First-principles data

[GGA-PBEsol] SnAl2Te [I-42d] (remark: doubtful): mean high-frequency relative permittivity = 13.67, direction-averaged n(0) = 3.697
[GGA-PBEsol] AlNaS2 [C2/c], using the InAlS2 cell parameters (remark: without LO-TO splitting): highest phonon wavenumber at q = 0 (without LO–TO splitting) = 500 cm^-1
[HSEsol] RuSi2Al6 [P-62m], using the RuGa2Al6 cell parameters (remark: doubtful): DOS near E_F (about ±0.2 eV) = 0.314 states/eV per atom
[DFT-LDA] TlCs4Cl5 [I4], uniaxially strained by -1.2% along [100]: calculated E_g = 4.04 eV
[r²SCAN] AlMgSiN3 [P2_1]: mean atomic volume = 10.5 Å3/atom
[HSE] zinc-blende InP [F-43m], +3.6% shear strain between [001] and [110] (remark: without LO-TO splitting): highest phonon wavenumber at q = 0 (without LO–TO splitting) = 304 cm^-1; vs measured: unstrained InP (zinc blende (B3), F-43m): highest zone-centre phonon = 306.9 cm⁻¹ (confocal micro-Raman)
[BEEF-vdW] SnTi2HfC4 [P3m1]: calculated minimum vertical band gap = 0.927 eV
[GGA-PBEsol] HgMg4Te5 [R3m]: lowest optical phonon frequency at Γ (imaginary shown as negative) = 18.65 cm^-1
[GW (G0W0@r2SCAN)] TiHf3S8 [C2/m]: calculated minimum vertical band gap = 1.108 eV
[GGA-PBEsol] YLaO3 [P-3m1]: lowest optical phonon frequency at Γ (imaginary shown as negative) = 72.22 cm^-1, average lattice thermal conductivity at 300 K = 3.135 W/m-K, κ_ph(300 K) perpendicular to the c axis = 3.152 W/m-K, phonon thermal conductivity along the c-axis at 300 K = 3.102 W/m-K, mean phonon thermal conductivity κ_ph at 300 K, excluding phonon-isotope scattering = 3.136 W/m-K
[GGA-PBEsol] HfNbSn [I4mm]: formation enthalpy = -0.28 eV/atom
[rev-vdW-DF2] PbMnTi [P6_3/mmc] (remark: doubtful: it includes the strain energy of another functional's geometry): formation enthalpy = 0.17 eV/atom